crystal; symmetry; system; functional; remark; result; expt.
orthorhombic MnInSr2O5F; Pmmm; -; PBE; not the ground state; net magnetization 0.3 Bohr magnetons per atom; -
trigonal AlInPSb; P3m1; using the InGaPSb cell parameters; PBEsol; -; "average nearest-neighbor distance 2.555 angstrom; ⟨d⟩ from the Al site to its 4 NNs 2.543 angstrom"; -
rhombohedral Al2In3As5; R3m; +2% biaxial strain parallel to (0001); r²SCAN; -; "E_strained − E_unstrained 8.498 meV/atom; mean in-plane stress σ∥ (positive = tensile) 2.540 GPa"; -
monoclinic VTiHf2Se8; Pm; -; PBEsol; -; "density of states within about 0.4 eV of the Fermi energy 0.378 states/eV per atom; spin polarization near EF 69.73 %; highest spin magnetic moment among all atomic sites 1.054 μB"; -
C54 titanium disilicide; Fddd; -1.2% strain applied along the [010] axis; PBE; -; "unit-cell parameter a 4.806 angstrom; cell length b 8.163 angstrom; lattice parameter c 8.574 angstrom; mass density 4.109 g/cm^3; average nearest-neighbor distance 2.542 angstrom; shortest Si nearest-neighbour distance 2.533 angstrom"; "TiSi2 (Fddd): a = 4.8, b = 8.27, c = 8.55 Å (quoted from Rosenkranz and Frommeyer, on the paper's own axes); unstrained TiSi2 (orthorhombic, Fddd): density 4150 kg/m³"
orthorhombic Al4CuRh; Cmmm; -; PET-OMat-S (machine-learned potential); without LO-TO splitting; ω_max(Γ) 371 cm⁻¹; -
CdZn5SeTe5; P3m1; +2.4% biaxial strain in the (11-20) plane; Stillinger-Weber (force field); -; atomic volume 29 A^3/atom; -
wurtzite magnesium telluride; -; -; PBEsol; -; atomic volume 33 A^3/atom; volume 32.42 Å³/atom (diffraction)
rhombohedral gallium monophosphide; R-3m; -; MACE-MPA-0 (machine-learned potential); -; atomic volume 21 A^3/atom; GaP (F-43m): volume 20.24 Å³/atom (diffraction)
trigonal Mg4SrBaP4; P-3m1; -; PET-MAD-S 1.6 (machine-learned potential); -; lowest zone-center optical phonon frequency (negative if imaginary) 68.52 cm⁻¹; -
rhombohedral PtCu2; R32; -; MACE-MPA-0 (machine-learned potential); -; atomic volume 13 A^3/atom; -
monoclinic WMoP3Bi; Cm; -; PBEsol; -; E_f -0.2 eV atom⁻¹; -